We ran HSE06 on ZnBaO2 in P3121, no. 152 and found that its theoretical smallest direct gap is 3.96 eV.
We ran HSE06 on W2TiO8 in C2/c, no. 15 and found that its theoretical smallest direct gap is 4.02 eV, its density ρ is 6.92 g/cm³ and its signed distance to the hull of all other phases (positive above) is 136 meV per atom.
When Cr2MgSe4 in Fd-3m, no. 227 is calculated with HSE06, the theoretical smallest direct gap is 2.12 eV and the theoretical band gap with SOC is 1.42 eV.
We ran HSE06 on AlCdSbS in R3m, no. 160 and found that its theoretical smallest direct gap is 1.02 eV and its theoretical band gap with SOC is 0.81 eV.
When Bi4Au3Nd3 in I-43d, no. 220 is calculated with HSE06 (remark: 4f levels left out), the theoretical smallest direct gap is 0.80 eV.
When wurtzite-stannite Cu2CdGeS4 in Pmn21 is calculated with HSE06, the theoretical smallest direct gap is 1.68 eV. In the lab, it shows a band gap of 2.05 eV (orthorhombic wurtzite-like, quoted from earlier experiment).
We ran HSE06 on ZnRb2GeTe4 in C2/c, no. 15 and found that its theoretical smallest direct gap is 1.25 eV, its theoretical band gap with SOC is 1.14 eV, its density ρ is 4.42 g/cm³ and its signed distance to the hull of all other phases (positive above) is 5 meV per atom.
We ran HSE06 on ZnBa3O4 in R-3c, no. 167 and found that its theoretical smallest direct gap is 3.50 eV.
When ordered Hg0.75Cd0.25Se in Pmn21, no. 31 is calculated with HSE06, the theoretical smallest direct gap is 0.29 eV.
When Sr3Er2O5Cl2 in I4/mmm is calculated with HSE06 (remark: 4f levels left out), the theoretical smallest direct gap is 4.87 eV.
We ran HSE06 on InS in I4/mmm, no. 139 and found that its theoretical smallest direct gap is 1.66 eV. Experiment gives InS (Pnnm) a smallest direct gap of 2.45 eV (single crystal, 290 K, electroreflectance).
When AlMnSi in I4mm, no. 107 is calculated with HSE06, the theoretical smallest direct gap is 2.32 eV.
When Ga2ZnSiP4 in I-42m, no. 121 is calculated with HSE06, the theoretical smallest direct gap is 2.16 eV.
When CaLiN in Pnma, no. 62 is calculated with HSE06, the theoretical smallest direct gap is 2.40 eV.
When ordered Ge0.125Si0.875 in P-43m, no. 215 is calculated with HSE06, the theoretical smallest direct gap is 0.94 eV and the theoretical band gap with SOC is 0.91 eV.
We ran HSE06 on MgAs2 in I4122, no. 98 and found that its theoretical smallest direct gap is 1.49 eV and its theoretical band gap with SOC is 1.47 eV.
When ordered Hf0.5Ti0.5O2 in P21212, no. 18 is calculated with HSE06, the theoretical smallest direct gap is 4.34 eV.
When ThTa2O7 in Imma is calculated with r2SCAN, the theoretical smallest direct gap is 3.98 eV.
When Ca5Sb2Te2 in Cmce, no. 64 is calculated with HSE06, the theoretical smallest direct gap is 1.32 eV, the theoretical band gap with SOC is 1.13 eV, the density ρ is 4.08 g/cm³ and the signed distance to the hull of all other phases (positive above) is 27 meV per atom.
We ran HSE06 on Sb(PO4)(OH) in P-1 and found that its theoretical smallest direct gap is 3.51 eV.
We ran HSE06 on Na2SiO3 in Cmc21 and found that its theoretical smallest direct gap is 5.99 eV, its density ρ is 2.62 g/cm³ and its signed distance to the hull of all other phases (positive above) is -46 meV per atom. Experimentally, Na2SiO3 (Cmc21) has a density of 2.614 g/cm³.
When pyrochlore Sn2Lu2O7 is calculated with HSE06, the theoretical smallest direct gap is 4.45 eV and the theoretical band gap with SOC is 4.43 eV.
When BeHg3S4 in I-42m, no. 121 is calculated with r2SCAN, the theoretical smallest direct gap is 0.79 eV.
We ran HSE06 on NdSiS3 in P21/c, no. 14 (remark: 4f levels left out) and found that its theoretical smallest direct gap is 3.25 eV and its theoretical band gap with SOC is 3.03 eV.
We ran HSE06 on distorted perovskite HfCaS3 and found that its theoretical smallest direct gap is 2.34 eV.
When perovskite LuLaO3 is calculated with HSE06, the theoretical smallest direct gap is 6.33 eV and the theoretical band gap with SOC is 6.30 eV. Experiment gives LuLaO3 (Pnma) an optical gap of 5.6 eV (perovskite) and an optical gap of 5.6 eV (at an unstated temperature, on a single crystal).
We ran HSE06 on ZnSb2Te4 in R-3m, no. 166 and found that its theoretical smallest direct gap is 0.60 eV.
We ran HSE06+D3 on HgYCsSe3 in Cmcm, no. 63 and found that its theoretical smallest direct gap is 2.41 eV, its theoretical band gap with SOC is 2.30 eV, its density ρ is 6.17 g/cm³ and its signed distance to the hull of all other phases (positive above) is -14 meV per atom. In the lab, it shows an optical gap of 2.54 eV (orthorhombic, single crystal, (001) face), a band gap of 2.54 eV (orthorhombic, single crystal, (001) face, measured on (001) crystal face) and a density of 5.954 g/cm³ (orthorhombic, calculated from X-ray cell).
We ran r2SCANh on Sn5Sr4GeO16 in Cm, no. 8 and found that its theoretical smallest direct gap is 3.39 eV, its theoretical band gap with SOC is 3.40 eV, its density ρ is 5.48 g/cm³ and its signed distance to the hull of all other phases (positive above) is 158 meV per atom.
When GaOF in P41212, no. 92 is calculated with HSE06, the theoretical smallest direct gap is 5.07 eV and the theoretical band gap with SOC is 5.07 eV.